Compound & Space group & Case & Method & Result & expt. \\
\hline
LaTiAl$_{2}$O$_{6}$ & P4/mmm & - & AM05 & net spin moment 0.10 μ_B/atom & - \\
C20H14N2S6 & P21/c & at 4.5 GPa & PET-MAD-S 1.6+D3(BJ) (machine-learned potential) & volume per atom 9.7 Å³ per atom & C20H14N2S6 (P21/c) at ambient pressure: volume 12.11 Å³/atom (271 K, diffraction) \\
In$_{3}$GaNSb$_{3}$ & Pm & - & optB88-vdW & calculated band gap 0.00 eV & - \\
YGe$_{2}$ & P6/mmm & - & SCAN & volume per atom 21.4 Å³ per atom & - \\